1. Mn4W in I4/m, no. 87: MACE-MPA-0 (machine-learned potential) (remark: doubtful: it relaxed to a cell whose proportions differ from the given one's by over 8%) V/N 12.2 Å3/atom
2. Sc2CoGaGe in C2/m: r2SCAN V/N 17.1 Å3/atom
3. BiF6Ti in R-3, no. 148, +1.5% uniaxial strain along [0001]: r2SCAN V/N 15.4 Å3/atom
4. NbO8TiV2 in C222, no. 21: PBEsol V/N 11.4 Å3/atom
5. Li2MgSn in F-43m: HSE06 V/N 19.2 Å3/atom
6. Co7Cr in P4/mmm, no. 123: PBEsol (remark: doubtful) V/N 10.3 Å3/atom
7. AgInOS in P21/c, no. 14: GAM V/N 21.5 Å3/atom
8. HfS4Sn in P-3m1, no. 164: r2SCAN+D3(BJ) V/N 22.6 Å3/atom
9. CsS2Sc in P63/mmc, no. 194: r2SCAN V/N 25.9 Å3/atom
10. CrMoN4W2 in P-6m2, no. 187: r2SCAN V/N 9.6 Å3/atom
11. Cl4Ge2H2 in P21/c, no. 14: rVV10 V/N 22.7 Å3/atom
12. rhombohedral S in R-3, no. 148: rev-vdW-DF2 V/N 22.6 Å3/atom; vs observed: volume = 24.10 Å³/atom (diffraction)
13. Ag2Au8GaIn in P2/m, no. 10: PBEsol V/N 17.1 Å3/atom
14. Ca2CrO4 in I4/mmm, no. 139, spins ferromagnetic: MS1 V/N 11.9 Å3/atom
15. BaSrZr2O6 in R3m: MACE-MPA-0 (machine-learned potential) V/N 15.1 Å3/atom
16. K2NaO9Ta3 in P-3m1, no. 164: MACE-MPA-0 (machine-learned potential) V/N 12.9 Å3/atom